Calculated properties

Compound & Symmetry & System & Theory & Remark & Result & lab value \\
\hline
BrNiS & - & 2D sheet, uniaxial strain ε$_{xx}$ = +6%, x ∥ shortest lattice vector & DFT (LDA) & - & DOS within ~0.2 eV of E$_{F}$ 0.659 states/eV per atom; strain energy 22.21 meV per atom; in-plane uniaxial stress (+ tensile, − compressive) 4.726 N/m & - \\
ordered CsSnCl$_{1.5}$Br$_{1.5}$ & Cm & - & MACE-MPA-0 (machine-learned potential) & - & mean atomic volume 39.1 A^3/atom & - \\
2H-S$_{2}$Sn & P$\bar{3}$m1 & - & HSE06@PBE & - & calculated E$_{g}$ 2.06 eV & band gap 2.31 eV \\
CO$_{4}$Si & P2$_{1}$ & - & MACE-MPA-0 (machine-learned potential) & - & K$_{0}$ 58 GPa & - \\
S$_{8}$TaW$_{3}$ & Pmm2 & biaxially strained by +2% in the (010) plane & PBE+D3(BJ) & - & DOS within ~0.4 eV of E$_{F}$ 0.212 states/eV per atom; strain energy 12.07 meV per atom; avg. in-plane stress (+ = tension) 5.384 GPa & - \\
AuFePd$_{6}$ & P4/mmm & biaxially strained by +0.5% in the (110) plane & DFT-PBE & - & net magnetic moment μ 0.61 μB/atom & - \\
Co4NiAl5 & P4/m & -3.6% biaxial strain in the (001) plane, other dimensions held & MEAM (force field) & - & strain energy 39.72 meV per atom; avg. in-plane stress (+ = tension) -16.70 GPa & - \\
Al$_{3}$As$_{4}$B & Amm2 & biaxially strained by +1.5% in the (100) plane & DFT-PBEsol & - & strain energy 5.052 meV per atom; avg. in-plane stress (+ = tension) 2.601 GPa & - \\
rock-salt AsLa & Fm$\bar{3}$m & +0.5% [110] uniaxial strain & optB88-vdW & - & mean atomic volume 30.0 A^3/atom & unstrained AsLa (Fm-3m): volume 29.09 Å³/atom (diffraction) \\
InN$_{3}$Sc$_{2}$ & C2/m & - & DFT (LDA) & - & direction-averaged hole mass m$_{h}$ (harmonic mean) 0.523 mₑ & - \\
Cd2SSe & P-4m2 & +4.5% biaxial strain in the (001) plane, other dimensions held & Stillinger-Weber (force field) & without LO-TO splitting & ω$_{max}$(Γ) 346 cm⁻¹ & - \\
Cl$_{2}$CuI$_{2}$Sb & P3m1 & at 1 GPa & PBE+D3+U & - & calculated E$_{g}$ 0.00 eV & - \\
In3GaO6 & R32 & - & DFT-PBE & - & energy difference ΔE with respect to the R3 ordered configuration 18.72 meV per atom & - \\
monoclinic O$_{2}$Zr & - & biaxially strained by -1% in the (001) plane & DFT-PBEsol & - & conduction-band effective mass 1.39 mₑ & - \\
PdTe$_{4}$Ti & P2/m & in the unit cell of TiFeTe$_{4}$ & DFT (LDA) & - & DOS within ~0.4 eV of E$_{F}$ 0.643 states/eV per atom & - \\
Na2ZnCoF7 & Ima2 & - & PBE+U & - & highest spin magnetic moment among all atomic sites 3.260 μB & - \\
Ba$_{2}$Fe$_{3}$LaO$_{7}$ & Fmmm & - & PBE+U & - & net magnetic moment μ 0.08 μB/atom & - \\
Al$_{3}$C$_{4}$HfTa & P$\bar{6}$m2 & in the unit cell of HfZrAl$_{3}$C$_{4}$ & DFT-PBEsol & - & DOS within ~0.4 eV of E$_{F}$ 0.140 states/eV per atom & - \\
NbSi$_{4}$W & C2/m & biaxially strained by -1% in the (001) plane & DFT-PBEsol & - & mean atomic volume 13.7 A^3/atom & - \\
Cs2CuScCl6 & P-3m1 & -1.5% biaxial strain in the (11-20) plane, other dimensions held & DFT-PBEsol & - & calculated E$_{g}$ 1.71 eV & - \\
Al8P7As & R3m & -1.5% biaxial strain in the (0001) plane & PET-OMAD-S (machine-learned potential) & - & mean atomic volume 20.3 A^3/atom & - \\
AsCa$_{3}$Cl$_{3}$ & Pm$\bar{3}$m & - & DFT-r2SCAN & - & formation energy -2.31 eV per atom & - \\
LaZr3Si4 & Pm & -1.5% biaxial strain in the (001) plane & DFT-PBEsol & - & calculated E$_{g}$ 0.00 eV & - \\
LiO$_{6}$TiV$_{2}$ & Cm & biaxially strained by -2.4% in the (100) plane & DFT-PBEsol & - & mean atomic volume 10.0 A^3/atom & - \\